formula & space group & case & experimental value & method & remark & volume per atom [Å3/atom] \\
\hline
Ca2AuCuP2 & P-6m2 & - & - & r²SCAN+SOC & - & 20 \\
Sc2O & P63mc, hexagonal & - & - & DFT (r2SCAN) & - & 16 \\
hexagonal tantalum diboride & - & +1.2% biaxial strain parallel to (10-10) & unstrained TaB2 (P6/mmm): volume 8.93 Å³/atom (diffraction) & PET-MAD-S 1.6 (machine-learned potential) & - & 9 \\
ordered Ge2.5Si0.5N4 & F-43m, cubic & +0.75% biaxial strain parallel to (111) & - & DFT (PBEsol) & - & 10 \\
Cs2InBr5 & P4/mmm, tetragonal & - & - & DFT (r2SCAN) & - & 42 \\
Ba2Au3Ge & Pmm2, orthorhombic & - & - & PBEsol+D3(BJ) & doubtful: it relaxed to a cell whose proportions differ from the given one's by over 8% & 25 \\
Sr6ZrO8 & Fm-3m, cubic & under 8 GPa & - & vdW-DF & - & 17 \\
ordered Cd0.75Zn0.25Se & P-4m2, tetragonal & - & - & BLYP & - & 30 \\
V3Pd2 & I4/mmm & - & - & DFT (PBEsol) & - & 14 \\
WGa2 & R-3m, rhombohedral & - & - & DFT (PBEsol) & - & 16 \\
SiS2 (silicon disulfide) & Pna21, orthorhombic & +1.5% biaxial strain parallel to (001) & unstrained SiS2 (I-42d): volume 21.34 Å³/atom (diffraction) & PET-OMAD-S (machine-learned potential) & - & 22 \\
Ag10PtAu & Fmmm, orthorhombic & +3% biaxial strain parallel to (100) & - & HSEsol & - & 17 \\
Hf2TiSe6 & C2/m, monoclinic & - & - & r²SCAN+D3(BJ) & - & 24 \\
CdMg2O3 & P-3m1, trigonal & - & - & SevenNet-l3i5 (machine-learned potential) & - & 11 \\
CaBiSe3 & C2/m & - & - & DFT (PBEsol) & - & 30 \\
Ir2Rh & Immm, orthorhombic & - & - & BEEF-vdW & - & 14 \\
WPt2In & P4/mmm, tetragonal & - & - & HSE12s+SOC & - & 16 \\
Nb3B2 & P4/mbm, tetragonal & - & - & hybrid DFT (HSE06) & - & 13 \\
MgHg2ZnS4 & I-42m, tetragonal & - & - & DFT (r2SCAN) & - & 23 \\
ScHfC2 & P63/mmc, hexagonal & - & - & hybrid DFT (HSE06) & - & 13 \\
H2AlCoO4 & Cm & - & - & optPBE-vdW & - & 8 \\
ordered Si0.125Ge0.875 & P-4m2, tetragonal & under 8 GPa & - & Tersoff (force field) & - & 20 \\
Ga4PAs2Sb & I-42m, tetragonal & - & - & DFT (PBEsol) & - & 23 \\
SnBeSe2 & P63mc & - & - & rVV10 & - & 24 \\
MgHgZn2Te4 & P3m1, trigonal & -2% biaxial strain parallel to (0001) & - & hybrid DFT (HSE06) & - & 31 \\
ordered CdS0.4Se0.6 & R3m, rhombohedral & +0.5% biaxial strain parallel to (0001) & - & vdW-DF2 & - & 31 \\
K2NiBr5 & I4mm, tetragonal & - & - & MS1 & - & 34 \\
V3Rh2Pt & P4/mmm, tetragonal & - & - & DFT (r2SCAN) & - & 14 \\
Ta2AlC MAX phase & P63/mmc & - & - & DFT (r2SCAN) & - & 14 \\
ZrW2S6 & C2/m, monoclinic & - & - & r²SCAN+D3(BJ) & - & 20 \\
Cd3Ag & Cmmm, orthorhombic & - & - & DFT (PBEsol) & doubtful: two programs disagree under PBEsol & 19 \\
Ge3C & R-3m, rhombohedral & +1.6% biaxial strain parallel to (0001) & - & MACE-MPA-0 (machine-learned potential) & - & 18 \\